Calculated properties

With DFT-PBEsol, we obtain for Al7Ag3Co4 (space group P3m1, no. 156) a calculated band gap of 0.00 eV.
With revPBE+D3(BJ), we obtain for Bi2Mg2Ba (space group P-3m1, no. 164) (remark: doubtful: the cell isn't fully relaxed) a calculated band gap of 0.66 eV.
Calculations on PbSiGe2 (space group Ima2, no. 46) (C2 order) with DFT-PBE yield a calculated band gap of 0.00 eV.
With GW (G0W0@PBE), we obtain for Mg2OsH6 (space group Fm-3m) (+2% biaxial strain in the (111) plane) a calculated band gap of 4.59 eV.
With TPSS, we obtain for Cu3NaO2 (space group R-3m, no. 166) (at 10 GPa) a calculated band gap of 1.46 eV.
With SCAN, we obtain for ordered Ba0.5Sr0.5Ga4 (space group C2/m, no. 12) (+1% uniaxial strain along [100]) a calculated band gap of 0.00 eV.
Calculations on In2CuLiSe4 (space group I-4, no. 82) with DFT-PBE yield a calculated band gap of 0.40 eV. Measurements on In2CuLiSe4 (alloy, I-42d) find a band gap of 1.5 eV.
Calculations on ilmenite lithium metaniobate with DFT-PBE yield a calculated band gap of 3.94 eV. Experimentally, LiNbO3 (R3c) has a band gap of 4.0 eV (approximate value).
Calculations on SnC (space group P63mc) with HSE06@PBE yield a calculated band gap of 1.45 eV.
With DFT-PBEsol, we obtain for GaSc2N3 (space group P-3m1, no. 164) (-1.2% biaxial strain in the (0001) plane) a calculated band gap of 0.72 eV.
With DFT-r2SCAN, we obtain for WV2C3 (space group P-62c, no. 190) a calculated band gap of 0.00 eV.
Calculations on NiPtPdMn (space group Pmmm, no. 47) (on the lattice of MnCoPtNi) with DFT-PBEsol yield a calculated band gap of 0.00 eV.
With DFT-PBEsol, we obtain for ordered MgSe0.25Te0.75 (space group Cm, no. 8) (+3% biaxial strain in the (001) plane) a calculated band gap of 1.94 eV.
With DFT-HSE06, we obtain for AlNbO4 (space group P-4m2) (on the lattice of ScNbO4) a calculated band gap of 3.00 eV.
With HSE06@PBE, we obtain for rhombohedral perovskite lanthanum aluminium oxide a calculated band gap of 5.95 eV. Experimentally, LaAlO3 (R-3c) has a band gap of 5.6 eV (perovskite).
With DFT-PBEsol, we obtain for Ni2Pt3CoSi3 (space group I-4m2, no. 119) a calculated band gap of 0.00 eV.
With DFT (LDA), we obtain for AuAg9In2 (space group P4/mmm) (+2.4% biaxial strain in the (100) plane, other dimensions held) a calculated band gap of 0.00 eV.
Calculations on wurtzite indium monoarsenide (at 2 GPa) with DFT-HSE06 yield a calculated band gap of 0.40 eV. In the lab, InAs (wurtzite, P63mc) shows a band gap of 0.48 eV (nanostructure, 10 K, polarized photocurrent spectroscopy).
With RPBE, we obtain for ordered NiGa0.5Al0.5 (space group P4/mmm, no. 123) a calculated band gap of 0.00 eV.
Calculations on Mn2FeTe3 (space group R-3c) with r²SCAN+rVV10 yield a calculated band gap of 0.00 eV.
Calculations on ordered W0.75Mo0.25S2 (space group P-6m2, no. 187) (+1% uniaxial strain along [1-100]) with DFT-HSE06 yield a calculated band gap of 1.37 eV. Experiment gives W0.75Mo0.25S2 (alloy, P63/mmc) a band gap of 2.27 eV (1 layer, 300 K, scanning tunnelling spectroscopy).
Calculations on AlRuNbTi (space group F-43m, no. 216) (at 5 GPa) with revTPSS yield a calculated band gap of 0.00 eV.
With r²SCAN+D4, we obtain for Pr3BePSe4 (space group P-43m, no. 215) (at 1 GPa) a calculated band gap of 0.00 eV.
With DFT (LDA), we obtain for SnAlCu6 (space group Pmm2, no. 25) a calculated band gap of 0.00 eV.